trigonal Fe<sub>8</sub>Mo<sub>3</sub>Ti (space group P3m1, #156) (-1.5% strain applied along the [0001] axis) was studied in WC, where its theoretical band gap E<sub>g</sub> equals 0.00 eV.
Within PBE, layered hexagonal aluminum nitride (space group P6<sub>3</sub>/mmc, #194) is found to have a mean atomic volume of 10.0 Å³ per atom. Measurements on AlN (P63mc) find a volume of 10.43 Å³/atom (diffraction).